In the lab, ZnSe (F-43m) shows a volume of 22.55 Å³/atom (diffraction). We ran DFT-PBEsol on hexagonal ZnSe (zinc selenide) (space group P6₃/mmc) and found that its mean atomic volume is 18 Å³/atom.

We ran PET-OMAD-S (machine-learned potential) on orthorhombic TaV₂CN₂ (space group Amm2) (-1.6% biaxial strain in the (001) plane) and found that its mean atomic volume is 9 Å³/atom.

We ran DFT-PBE on LiInTe2 (space group I4/mcm) and found that its mean atomic volume is 30 Å³/atom.

When monoclinic W₃MoGeSi₇ (space group Pm) is calculated with DFT-PBEsol, the mean atomic volume is 14 Å³/atom.

We ran DFT-PBE on monoclinic Sc₂AlGaO₆ (scandium aluminum gallium oxide) (space group Cm) (+2.4% biaxial strain in the (010) plane) and found that its mean atomic volume is 12 Å³/atom.

We ran rev-vdW-DF2 on trigonal Ge₂SbScTe₅ (space group P3m1) and found that its mean atomic volume is 29 Å³/atom.

We ran DFT-PBE on orthorhombic Tb₃Ni₈B₆ (terbium nickel boride) (space group Fmmm) and found that its mean atomic volume is 11 Å³/atom.

We ran PET-MAD-S 1.6 (machine-learned potential) on rhombohedral IrCo₃GeSi₃ (space group R3) (at 4.5 GPa) and found that its mean atomic volume is 11 Å³/atom.

Experiment gives unstrained SiO2 (P6222) a volume of 13.23 Å³/atom (diffraction). When high quartz (SiO₂) (+1% biaxial strain in the (11-20) plane) is calculated with DFT-r2SCAN, the mean atomic volume is 14 Å³/atom.

We ran DFT-PBEsol on Si2CGe (space group I-42d) and found that its mean atomic volume is 15 Å³/atom.

When monoclinic Hf₃Zr₂TiN₆ (hafnium zirconium titanium nitride) (space group C2/m) (+2.4% uniaxial strain along [001]) is calculated with DFT-PBEsol, the mean atomic volume is 11 Å³/atom.

We ran MACE-MPA-0 (machine-learned potential) on cubic MgZnGa₄O₈ (magnesium zinc gallium oxide) (space group F4̄3m) and found that its mean atomic volume is 11 Å³/atom.

We ran PET-OMAD-S (machine-learned potential) on orthorhombic ZrSnSe₄ (zirconium tin selenide) (space group Cmmm) (at 3 GPa) and found that its mean atomic volume is 25 Å³/atom.

When monoclinic PbSi₃C₂Ge₂ (space group Pm) is calculated with DFT-PBE, the mean atomic volume is 17 Å³/atom.

When AgTlS (space group Pnma) is calculated with MACE-MPA-0 (machine-learned potential), the mean atomic volume is 26 Å³/atom.

We ran PBE+D3(BJ) on orthorhombic Sn₃Ge₃Si₂ (space group Pmm2) (+1% uniaxial strain along [010]) and found that its mean atomic volume is 27 Å³/atom.

When trigonal MgZnO₂ (magnesium zinc oxide) (space group P3m1) (-0.5% biaxial strain in the (0001) plane) is calculated with PW91, the mean atomic volume is 12 Å³/atom.

We ran DFT-PBEsol on rhombohedral Li₂NbBiO₆ (lithium niobium bismuth oxide) (space group R3) (+3% biaxial strain in the (0001) plane) and found that its mean atomic volume is 12 Å³/atom.

When monoclinic GaAl₂N₃ (gallium aluminum nitride) (space group Cm) (Cm order with 50% unlike pairs) is calculated with PET-OMAD-S (machine-learned potential), the mean atomic volume is 11 Å³/atom.

We ran SevenNet-l3i5+D3(BJ) (machine-learned potential) on cubic Ba₂HfTiO₆ (barium hafnium titanium oxide) (space group Fm3̄m) and found that its mean atomic volume is 14 Å³/atom.

We ran PET-MAD-S 1.6 (machine-learned potential) on monoclinic SnSiO₄ (space group Pc) (+1% uniaxial strain along [010]) and found that its mean atomic volume is 17 Å³/atom.

Experiment gives TiO2 (P42/mnm) a volume of 10.40 Å³/atom (diffraction). When TiO2 (space group Fd-3m) is calculated with RPBE, the mean atomic volume is 25 Å³/atom.

We ran SevenNet-l3i5+D3(BJ) (machine-learned potential) on Cs2AgGaCl6 (space group P-3m1) and found that its mean atomic volume is 29 Å³/atom.

When hexagonal WMoCo₆ intermetallic (space group P6̄m2) (+1.6% biaxial strain in the (11-20) plane) is calculated with DFT-PBE, the mean atomic volume is 12 Å³/atom.